A two-dimensional (2D) nanosheet of ordered GaSe0.5S0.5 was studied in PBE+D3(BJ), where its calculated band gap equals 2.19 eV. Al2InGaO6 (P-3m1) was studied in PBE0@PBE, where its calculated band gap equals 5.30 eV. Ga4Al2P5As (Cm) ((001)-plane biaxial strain: +2%) was studied in GW (G₀W₀@PBE), where its calculated band gap equals 1.83 eV. zinc-blende GaSb (F-43m) was studied in PBEsol (remark: doubtful: the gap is so narrow that the bands may be crossed or inverted), where its calculated band gap equals 0.07 eV. Experiment gives it a band gap of 0.7 eV (zincblende, 300 K).